DFT results

At the GGA-PBEsol level, ordered In₀.₂₅Ga₀.₇₅P in No. 115 (on the lattice of InGa3As4) shows a calculated smallest direct gap of 0.498 eV.
At the DFT-LDA level, zinc-blende AlAs (-1% uniaxial strain along [111]) shows a calculated smallest direct gap of 2.071 eV. In the lab, unstrained AlAs (zinc blende, F-43m) shows a smallest direct gap of 2.9 eV (photoresponse of surface barrier contact).
At the GGA-PBEsol level, cubic K2SiF6 in Fm-3m (at 3 GPa) shows a calculated smallest direct gap of 7.978 eV. As measured, K2SiF6 (Fm-3m) at ambient pressure has an optical gap of 9.6 eV (powder, 7.3 K, exciton peak in synchrotron VUV luminescence excitation spectrum).
According to HSE06@PBE, β-Li₃Sb has a calculated smallest direct gap of 3.044 eV. As measured, Li3Sb (Fm-3m) has a smallest direct gap of 3.1 eV (film, optical).
According to HSE06@PBE, wurtzite ZnO in P63mc (+2.4% biaxial strain in the (0001) plane) has a calculated smallest direct gap of 2.579 eV. When unstrained ZnO (wurtzite, P63mc) is measured, the band gap is 3.2 eV.
At the LDA (VWN) level, RbCl in No. 221 (on the lattice of CsCl) shows a calculated smallest direct gap of 4.224 eV. Experimentally, unstrained RbCl (rocksalt, Fm-3m) has a band gap of 8.2 eV (80 K, direct, Γ15(3/2)-Γ1 interband threshold, optical absorption).
According to PBE0@PBE, Al3PSb2 in I-4m2 has a calculated smallest direct gap of 2.082 eV.
At the GW (G₀W₀@LDA) level, rhombohedral BaTiO3 in R3m (+1% biaxial strain in the (0001) plane) shows a calculated smallest direct gap of 4.452 eV. Experimentally, unstrained BaTiO3 (tetragonal, P4mm) has a smallest direct gap of 3.13 eV (single crystal, 298 K, from k^2 extrapolation, optical absorption edge).
According to GGA-PBEsol, YScN₂ in No. 160 (on the lattice of ScInN2) has a calculated smallest direct gap of 2.183 eV.
According to HSE, ordered Sc₀.₂₅Ga₀.₂₅Al₀.₅N in No. 111 has a calculated smallest direct gap of 4.747 eV.
At the GGA-PBEsol level, AuCs in No. 221 (+2.4% biaxial strain in the (110) plane) shows a calculated smallest direct gap of 1.332 eV.
At the GGA-PBE level, BeZnS2 in P-4m2 shows a calculated smallest direct gap of 3.234 eV.
According to DFT-LDA, CdCl2-type CdBr₂ has a calculated smallest direct gap of 2.610 eV. Experimentally, it has an optical gap of 4.96 eV (lowest exciton absorption band).
According to HSE06@PBE, zinc-blende CdTe has a calculated smallest direct gap of 1.443 eV. In experiments on it, the band gap is 1.5 eV (zinc blende).
According to GW (G₀W₀@PBE), zinc-blende ZnS in No. 216 (+0.5% uniaxial strain along [111]) has a calculated smallest direct gap of 3.341 eV. In the lab, unstrained ZnS (sphalerite, F-43m) shows a band gap of 3.54 eV (298 K).
At the GGA-PBEsol level, cubic AlP (-0.8% biaxial strain in the (110) plane) shows a calculated smallest direct gap of 3.181 eV. Experimentally, unstrained AlP (F-43m) has a smallest direct gap of 3.62 eV.
At the DFT-LDA level, 2H-NbLiS₂ in No. 194 shows a calculated smallest direct gap of 1.608 eV.
At the B3PW91 level, zinc-blende ZnSe in F-43m (at 1 GPa) shows a calculated smallest direct gap of 2.624 eV. Experimentally, ZnSe (cubic, F-43m) at ambient pressure has a band gap of 2.67 eV (300 K).
At the PBE+D3 level, GaAlN2 in P4/mmm (-2.4% biaxial strain in the (001) plane) shows a calculated smallest direct gap of 2.498 eV.
At the LDA+SOC level, RbH in No. 225 (on the lattice of CsH) shows a calculated smallest direct gap of 2.575 eV. In the lab, unstrained RbH (Fm-3m) shows an optical gap of 4.91 eV (at an unstated temperature, by optical transmission).
According to GGA-PBEsol, PbTiO3 in P4mm (at 8 GPa) has a calculated smallest direct gap of 1.682 eV.
At the GGA-PBEsol level, ferroselite (FeSe₂) (+1% uniaxial strain along [001]) shows a calculated smallest direct gap of 0.913 eV.
At the GW (G₀W₀@PBE) level, Al₂ScN₃ in No. 156 (on the lattice of GaAl2N3) shows a calculated smallest direct gap of 4.159 eV.
According to HSE06@PBE, rutile MgF2 in P42/mnm has a calculated smallest direct gap of 9.288 eV. Measurements on it find a band gap of 12.0 eV.